First-principles data

Calculations on tetragonal Ag3CuAl3 (110) (space group I4mm) (8.4 Å thick layer) with vdW-DF-cx (remark: doubtful: the k-mesh, or the interpolation on it, may be too coarse) yield a vacuum work function of 4.31 eV.
Calculations on tetragonal scandium monogermanide (101) (space group I41/amd) (7.6 Å thick layer) with r²SCAN+SOC (remark: doubtful: it includes the strain energy of another functional's geometry) yield a γ_surf of 1.44 J/m².
Calculations on a neutral Ni vacancy in TiNi4Au (space group F-43m) (24-atom cell, from the pure elements) with r2SCAN yield a defect formation enthalpy ΔHf of 1.34 eV.
With PBEsol, we obtain for orthorhombic aluminum orthovanadate (space group Cmcm) (remark: doubtful) an electron band mass of 2.27 mₑ.
Calculations on the neutral phosphorus self-interstitial in orthorhombic CuGe2P3 (space group Imm2) (30-atom supercell) with HSE06 yield a D(E) averaged from about 0.4 eV below to about 0.4 eV above EF of 0.100 states/eV per atom.
Calculations on a substitutional iridium impurity at the silicon site in nickel(II) orthosilicate spinel (substituted fraction x = 1/4) with r2SCAN yield a ΔE_sub of 8.86 eV.
Calculations on tetragonal HfPdNi (space group I4mm) with v2-sregTM yield a D(E) averaged from about 0.2 eV below to about 0.2 eV above EF of 0.705 states/eV per atom and an avg. Fermi velocity vF of 3.536 10⁵ m/s.
With r2SCAN, we obtain for the (110) surface of Pb4SSe2Te (space group P4/mmm) (6.2 Å film) a calculated min. direct gap of 1.355 eV.
With HSE06, we obtain for cubic Cs2PoI6 (space group Fm-3m) a length of lattice vector a of 12.09 Å, a density of 4.651 g cm⁻³, a mean distance to the closest neighbouring atom of 3.275 Å and a min. internuclear distance of 2.990 Å. Experimentally, Cs2PoI6 (Fm-3m) has a = 11.79 Å.
Calculations on monoclinic scandium(III) telluride (010) (space group C2/m) (18.2 Å thick layer) with HSEsol yield a calculated min. direct gap of 0.967 eV.
With SevenNet-0 (machine-learned potential), we obtain for AgNi3In (space group C2/m) a B0 of 122 GPa.
Calculations on monoclinic TaTiVSnS8 (space group P2/m) with rev-vdW-DF2 yield a total magnetic moment per atom of 0.13 Bohr magnetons per atom.
Calculations on a neutral niobium monovacancy (site 2 of 3) in triclinic Nb5C2 (space group P-1) (C-rich case, periodic cell with 28 atoms) with PET-OMat-S (machine-learned potential) yield a defect formation enthalpy ΔHf of 2.82 eV.
With r²SCAN+SOC, we obtain for tetragonal ZrTaC2 (100) (space group P4/nmm) (9.6 Å thick layer) (remark: doubtful) a D(E) averaged from about 0.2 eV below to about 0.2 eV above EF of 0.388 states/eV per atom.
With r²SCAN+rVV10, we obtain for a two-dimensional crystal of monoclinic MnCoNiSe3 (space group P21/m) (1L) (remark: doubtful) a mean distance to the closest neighbouring atom of 2.367 Å, a thickness excluding van der Waals radii of 3.387 Å, a length of lattice vector a of 3.491 Å and a b lattice parameter of 10.53 Å.
With LDA, we obtain for rhombohedral Y4PtZn2Al (11-20) (space group R-3m) (9.9 Å thick layer) (remark: doubtful: it includes the strain energy of another functional's geometry) a γ_surf of 1.40 J/m².